Simulation summary

Pb2AlNbO6 (space group Pmm2), on the lattice of Pb2ScNbO6 | WC | calculated smallest direct gap 2.148 eV
WMo<sub>3</sub>Te<sub>8</sub> (space group Imm2, orthorhombic), biaxially strained by -3.6% in the (001) plane | optB88-vdW | m<sub>e</sub>* 0.47 m0
La<sub>2</sub>CoO<sub>4</sub> (space group I4/mmm, tetragonal) | SevenNet-l3i5 (machine-learned potential) | G<sub>Hill</sub> 38.36 GPa | Young's modulus (Voigt–Reuss–Hill average) 104.2 GPa | elastic stiffness c11 182.5 GPa | elastic stiffness c12 78.15 GPa | elastic stiffness c13 96.24 GPa | elastic stiffness c33 201.0 GPa
NiAgCu<sub>2</sub> (space group R3m, rhombohedral) | EAM (force field) | elastic stiffness c44 26.21 GPa | Poisson's ratio (Voigt–Reuss–Hill average) 0.388 | longitudinal sound speed in the polycrystalline material 4.114 km s⁻¹ | aggregate shear-wave velocity V<sub>S</sub> 1.758 km s⁻¹ | Debye temperature Θ<sub>D</sub> from the average sound velocity 249.4 K
MgMnZnN<sub>3</sub> (space group Cc, monoclinic), ferromagnetically ordered | PBE | electronic DOS in a window of about ±0.4 eV centered on the Fermi energy 0.226 states/eV per atom | degree of spin polarisation around E<sub>F</sub> 15.84 % | largest on-site spin moment 1.499 Bohr magnetons
Sr<sub>2</sub>BiVO<sub>6</sub> (space group I4/m, tetragonal) | PBE | V/N 14 A^3/atom
TaZr<sub>2</sub>N<sub>3</sub> (space group I4/mmm, tetragonal) | PET-OMat-S (machine-learned potential) | bulk modulus K 263 GPa
α-SnSe | r2SCAN+rVV10 | bulk modulus K 30 GPa [experiment: bulk modulus 31.1 GPa (alpha-SnSe, GeS type, orthorhombic Pnma, synchrotron powder XRD in DAC)]